First-principles data

With HSE06, we obtain for SrIrZn₂ (R3m) ((0001) biaxial strain, ε = -3%) a volume of 22 Å³ per atom.
Calculations on KS (Immm) with r2SCAN yield a volume of 33 Å³ per atom.
With PET-OMat-S+D3(BJ) (machine-learned potential), we obtain for SnCl3Br (Pmn21) (at 1.5 GPa) a volume of 29 Å³ per atom.
When unstrained Ba2SnO4 (I4/mmm) is measured, the volume is 16.17 Å³/atom (diffraction). Calculations on Ruddlesden-Popper Ba₂SnO₄ (I4/mmm) (uniaxial strain ε = +1% along [001]) with PBEsol yield a volume of 16 Å³ per atom.
Calculations on TiRhSi (P6₃/mmc) with HSE06 yield a volume of 14 Å³ per atom.
Calculations on Mg6S2Te3Se (P1) with r2SCAN yield a volume of 28 Å³ per atom.
Calculations on InAl5N6 (P31m) with r2SCAN yield a volume of 11 Å³ per atom.
With PET-OMAD-S (machine-learned potential), we obtain for Ba2Ca2As2O (I4/mmm) a volume of 26 Å³ per atom.